| compound | space group | lab value | method | mean atomic volume [A^3/atom] |
|---|---|---|---|---|
| Be3Al4O9 | P1 | - | hybrid DFT (HSE06) | 8.1 |
| Na$_{2}$Zn$_{5}$S$_{6}$ | P$\bar{4}$m2, no. 115 | - | r2SCAN+rVV10 | 19.2 |
| Sn$_{6}$Nb$_{5}$Se$_{16}$ | C2, no. 5 | - | r2SCAN+rVV10 | 24.2 |
| TiV2O7 | C2/m | - | DFT (r2SCAN) | 11.9 |
| NaLi$_{10}$Ca$_{4}$NbSi$_{4}$S$_{20}$ | C2, no. 5 | - | r2SCAN+rVV10 | 19.6 |
| Pt$_{2}$Sb$_{3}$Te | P2$_{1}$, no. 4 | - | r2SCAN+rVV10 | 23.2 |
| Na5Bi6Te12 | P-3m1 | - | r2SCAN+rVV10 | 32.6 |
| NbS2Cl2 | C2/m | volume = 21.90 Å³/atom (diffraction) | optB86b-vdW | 21.6 |